First-principles data

1. TiAuPdSn [F-43m], at 15 GPa: PBE DOS within ~0.2 eV of EF 0.573 states/eV per atom
2. ordered GaSe0.5S0.5, 2D form: HSE06 (remark: doubtful) VBM depth below vacuum 6.7 eV
3. MnPt2Al [Fm-3m, #225]: PBEsol crystal density 13.61 g/cm3, mean nearest-neighbour distance 2.655 angstrom, cell parameter a 6.131 angstrom, average of the 8 shortest interatomic distances from the Pt site 2.655 angstrom; vs experimental value: a = 6.24 Å (L21, 298 K, some L10 also present)
4. Li9Pb4 [P6_3/mmc, #194]: MACE-MPA-0 (machine-learned potential) ΔEf -0.3 eV/atom
5. arsenic(V) fluoride [I4/m, #87]: HSE06@PBE calculated energy gap 6.0 eV
6. AuAgIn [P6_3/mmc, #194], lattice fixed to that of AuNiIn: PBEsol calculated energy gap 0.0 eV
7. VAsBr, 2D form, biaxially strained in plane by +1%: PBE (remark: doubtful: the smearing may have much effect on the result) VBM depth below vacuum 4.0 eV
8. Sr2H2ClBr [P4mm, #99], under uniaxial strain of +1.6% in the [100] direction: HSE06@PBE calculated energy gap 5.0 eV
9. Li4AsH [I4_1/a, #88]: AM05 electron band mass 0.31 m0
10. Ag5CuSn2 [Pmm2, #25], under uniaxial strain of +3% in the [100] direction: SevenNet-l3i5 (machine-learned potential) E_strained − E_unstrained 1.673 meV/atom, uniaxial stress (tension positive) 0.882 GPa
11. alpha-TiO [C2/m], +1% biaxial strain in the (001) plane: LDA V/N 10 Å³ per atom; vs experimental value: unstrained TiO (C2/m): volume 10.80 Å³/atom (diffraction)
12. LaYAl2O6 [R32, #155], biaxially strained by -2.4% in the (0001) plane: PBE0@PBE calculated minimum vertical band gap 7.202 eV
13. Ta2Se5 [Cmmm, #65]: SevenNet-l3i5 (machine-learned potential) ΔEf -0.4 eV/atom
14. GeSc2SeTe3 [Imm2, #44], under uniaxial strain of +1.5% in the [001] direction: PBEsol E_strained − E_unstrained 1.535 meV/atom, uniaxial stress (tension positive) 1.224 GPa
15. Fe3Co2Mn [P4/mmm]: PBEsol DOS within ~0.2 eV of EF 0.887 states/eV per atom, spin polarization near the Fermi level 16.40 %, largest local magnetic moment (spin contribution) 2.784 Bohr magnetons
16. ordered Cd0.25Zn0.75O [Cm, #8], biaxially strained by +0.75% in the (001) plane: PBE E_strained − E_unstrained 0.624 meV/atom, mean in-plane normal stress in the tension-positive convention 1.117 GPa
17. RbKDy2S4 [C2/m, #12], biaxially strained by -2% in the (001) plane: PBE cell parameter a 14.93 angstrom, b-axis length 3.995 angstrom, unit-cell parameter c 7.145 angstrom, crystal density 4.560 g/cm3, mean nearest-neighbour distance 2.863 angstrom, shortest K nearest-neighbour distance 3.189 angstrom
18. TiMo3N4 [P2/m, #10], lattice fixed to that of HfMo3N4: PBE mean nearest-neighbour distance 2.199 angstrom, average of the 6 shortest interatomic distances from the Ti site 2.193 angstrom
19. MnZnS2 [Cm, #8], biaxially strained by +1% in the (001) plane: PET-OMat-S (machine-learned potential) maximum zone-centre phonon frequency ω_max of the modelled cell 305.4 1/cm, E_strained − E_unstrained 1.531 meV/atom, mean in-plane normal stress in the tension-positive convention 1.153 GPa
20. ordered W0.25Mo0.75O3 [Pm, #6]: HSE06@PBE calculated energy gap 2.9 eV
21. LaNi3 [R-3m], +1% biaxial strain in the (0001) plane, other dimensions held: PBEsol mean nearest-neighbour distance 2.564 angstrom, shortest La nearest-neighbour distance 2.881 angstrom, maximum first-shell La–neighbour separation r_max 3.406 angstrom
22. BiTaSe4 [P-6m2, #187]: LDA DOS within ~0.2 eV of EF 0.758 states/eV per atom
23. HfSSe [P3m1, #156], biaxially strained by -1% in the (0001) plane: LDA E_strained − E_unstrained 2.334 meV/atom, mean in-plane normal stress in the tension-positive convention -1.778 GPa
24. octalithium stannate [R-3, #148]: PBEsol calculated minimum vertical band gap 3.712 eV